Simulation summary

silver tetrafluoroaurate (I4/mcm, #140) by PET-OMat-S+D3(BJ) (machine-learned potential) => volume 15.1 Å³/atom; vs experiment: volume 15.12 Å³/atom (diffraction)
Nd3Co2Ge3 (Cmcm, #63) by PBE => ΔHf -0.62 eV per atom
GeSiN2O (P21, #4), (001) in-plane biaxial strain of -1.2% by PBEsol => lattice parameter a 5.307 Å, cell parameter along the b axis 4.929 Å, c-axis length 5.410 Å, crystal density 3.791 g/cm3, average nearest-neighbor distance 1.695 Å, distance from germanium to the closest atom in its first coordination shell 1.761 Å
ordered Ga0.5Al0.5Sb (Cm, #8), (001) in-plane biaxial strain of -1% by PBE => d_max from Al to its first coordination shell 2.921 Å, out-of-plane strain normal to (001) 0.758 %
Cd2ZnCl6 (C2/m, #12), (010) in-plane biaxial strain of +0.8% by PBE+D3(BJ) => CBM effective mass 0.38 m₀
TaSiCSn (P3m1), at 15 GPa by PBEsol => lattice parameter a 3.029 Å, c-axis length 22.64 Å, crystal density 9.406 g/cm3, average nearest-neighbor distance 2.127 Å, distance from silicon to the closest atom in its first coordination shell 1.750 Å, d_max from Si to its first coordination shell 1.865 Å
ordered Hf0.5Zr0.5N (P-6m2, #187), (10-10) in-plane biaxial strain of +0.75% by vdW-DF-C09 => volume 11.8 Å³/atom
HfNb3Se5O3 (Pmm2, #25) by SevenNet-l3i5 (machine-learned potential) (remark: without LO-TO splitting) => highest phonon wavenumber at q = 0 (without LO–TO splitting) 660 cm-1